## ZrRuGe2Si2 (C2)
r2SCAN results
remark: doubtful
density of states within about 0.2 eV of the Fermi level: 0.198 states/eV per atom

## Cr2WMoN4 (chromium tungsten molybdenum nitride) (Cm, No. 8), -2.4% (100) biaxial strain
RPBE results
density of states within about 0.2 eV of the Fermi level: 0.664 states/eV per atom

## Ag2CuSn (P21/m), +0.5% uniaxial strain along [001]
LDA (VWN) results
density of states within about 0.2 eV of the Fermi level: 0.250 states/eV per atom

## NbTiO4 (I-4m2)
r2SCAN results
density of states within about 0.2 eV of the Fermi level: 0.411 states/eV per atom
spin polarisation near the Fermi level: 78.70 %
largest spin moment on one atom: 0.404 μB

## MnTe (P63/mmc)
PW91 results
remark: not the ground state
density of states within about 0.2 eV of the Fermi level: 0.840 states/eV per atom
mean Fermi velocity: 3.914 10⁵ m/s
spin polarisation near the Fermi level: -29.49 %
largest spin moment on one atom: 3.909 μB
expt.: MnTe (NiAs type, P63/mmc): ordered moment = 5 μB (for Mn)

## In4Se3 (R-3m)
LDA (VWN) results
density of states within about 0.2 eV of the Fermi level: 0.439 states/eV per atom

## HfZr2Se6 (hafnium zirconium selenide) (Immm, No. 71)
PBE results
remark: doubtful
density of states within about 0.2 eV of the Fermi level: 0.355 states/eV per atom

## fcc cobalt
PBE results
density of states within about 0.2 eV of the Fermi level: 1.139 states/eV per atom
mean Fermi velocity: 3.826 10⁵ m/s
spin polarisation near the Fermi level: -74.05 %
largest spin moment on one atom: 1.727 μB
expt.: Co (cubic close-packed (fcc), nanocrystalline, Fm-3m): ordered moment = 1.8 μB (film, 21.6 nm, for Co, 300 K, SQUID magnetometry)

## C3Ge3Si2 (Pm, No. 6)
LDA results
density of states within about 0.2 eV of the Fermi level: 0.059 states/eV per atom

## C2GePb2 (R3m, No. 160), under 3 GPa pressure
r2SCAN+SOC results
density of states within about 0.2 eV of the Fermi level: 0.321 states/eV per atom

## Rb2ZnCoCl6 (P-3m1)
r2SCAN results
density of states within about 0.2 eV of the Fermi level: 0.542 states/eV per atom
spin polarisation near the Fermi level: -100 %
largest spin moment on one atom: 2.588 μB

## Hg2SSe (R-3m, No. 166)
LAK results
density of states within about 0.2 eV of the Fermi level: 0.449 states/eV per atom
mean Fermi velocity: 4.657 10⁵ m/s